Computed values

[DFT-PBEsol] Sn2S3Te in Imm2, (110) surface, 10.9 Å film: ionization potential = 5.38 eV
[HSE03] HfSiC2 in P3m1, (11-20) surface, 6.7 Å film: ionization potential = 4.09 eV
[DFT-PBEsol] monoclinic ordered Zr0.5Ti0.5O2(001) in P21, #4, 10.1 Å slab: ionization potential = 4.32 eV
[DFT-r2SCAN] orthorhombic ZrSnS4(110) in Imma, #74, 10.2 Å slab: ionization potential = 6.40 eV
[DFT-HSE06] rhombohedral ordered AlAs0.8Sb0.2(11-20) in R3m, #160, 6.1 Å slab (remark: doubtful: the step to a band edge, which was taken from another method's bands, may not hold here): ionization potential = 5.55 eV
[DFT-PBE] t-ZrO2(100), 9.0 Å slab: ionization potential = 5.30 eV
[DFT-PBE] trigonal GaAl2Sb3(11-20) in P3m1, #156, 4.3 Å slab: ionization potential = 4.83 eV
[HSE06@PBE] SnGeO4 in Cmmm, (010) surface, 13.3 Å film: ionization potential = 8.81 eV
[DFT-PBE] wurtzite InAs(10-10), 7.6 Å slab: ionization potential = 4.93 eV [experiment: InAs (F-43m): ionisation energy = 5.3 eV (photoemission threshold)]
[HSEsol] trigonal ordered CdSe0.5Te0.5(11-20) in P3m1, #156, 6.8 Å slab: ionization potential = 6.21 eV
[HSE06@PBE] MgO, (001) surface slab, ca. 8 Å thick: ionization potential = 6.48 eV
[MS2] orthorhombic CrSBr in Pmmn, #59, nanosheet, thickness 1 layer: ionization potential = 6.61 eV
[rev-vdW-DF2] monoclinic PbSn2O3 in P21/m, #11, nanosheet, 2 monolayers: ionization potential = 4.64 eV
[PBE+D3(BJ)] BiSbTe3 in P21/m, sheet, 2 layers: ionization potential = 4.81 eV
[WC] InGaAlAs3 in Imm2, (010) surface, 6.2 Å film: ionization potential = 5.00 eV
[DFT-r2SCAN] Bi3SbSe3Te3, sheet (remark: doubtful): ionization potential = 5.91 eV
[DFT-PBE] zinc-blende InP(110) in F-43m, #216, 6.3 Å slab: ionization potential = 5.22 eV [experiment: ionisation energy = 5.85 eV ((110) face, photoemission)]
[DFT-PBE] rhombohedral InGaZnO4(11-20) in R3m, #160, 8.4 Å slab: ionization potential = 6.09 eV
[HSE06@PBE] monoclinic In2Ga2AlP5(010) in Cm, #8, 7.9 Å slab: ionization potential = 5.85 eV
[HSEsol] diamond cubic Si in Fd-3m, (111) surface, 12.6 Å film, hydrogen-capped: ionization potential = 5.18 eV
[DFT-PBE] MgH4ZnO4, neutral O vacancy (3-fold site) in a sheet, 20-atom cell (remark: doubtful): ionization potential = 3.71 eV
[vdW-DF2] ε-GaTe in P-6m2, #187, nanosheet, 2 monolayers (remark: doubtful): ionization potential = 4.97 eV [experiment: GaTe (C2/m): ionisation energy = 4.95 eV]
[DFT-PBEsol] monoclinic HfSnO4(010) in P21/c, #14, 7.2 Å slab: ionization potential = 7.75 eV
[DFT-PBEsol] chalcopyrite AgGaSe2(110), 8.4 Å slab: ionization potential = 5.68 eV
[DFT-PBEsol] rhombohedral Ga2Al3As4Sb(11-20) in R3m, #160, 4.1 Å slab: ionization potential = 5.39 eV
[DFT-r2SCAN] zinc-blende Si0.5Ge0.5(110), H-terminated 15.9 Å slab: ionization potential = 4.61 eV
[DFT-PBE] MgTe, (001) surface slab, thickness of about 12 Å, with substitution of the outermost Te by S: ionization potential = 4.69 eV
[PBEsol0] CdCl2-type CoCl2 in R-3m, #166, nanosheet, 4 monolayers: ionization potential = 8.62 eV
[DFT-r2SCAN] MgZn3O4 in P3m1, (11-20) surface, 4.9 Å film: ionization potential = 6.01 eV
[WC] rhombohedral InCu3O2(0001) in R-3m, #166, 13.1 Å slab: ionization potential = 4.31 eV
[HSE06@PBE] monoclinic LiGaCl4 in C2/m, #12, nanosheet, 2 monolayers: ionization potential = 8.77 eV
[DFT-PBEsol] monoclinic Cu2GeS3(010), 11.2 Å slab: ionization potential = 5.07 eV